Simulation summary

tetragonal CrB, at 10 GPa
functional: hybrid DFT (HSE06)
computed band gap: 0.00 eV
expt.: CrB (orthorhombic, Bf type, Cmcm) at ambient pressure: band gap = 0 eV (metallic, no gap)

orpiment (As2S3), -2% biaxial strain in the (010) plane
functional: HSE06+D3(BJ)
computed band gap: 2.67 eV
expt.: unstrained As2S3 (monoclinic alpha (orpiment), P21/c): band gap = 2.7 eV (optical absorption)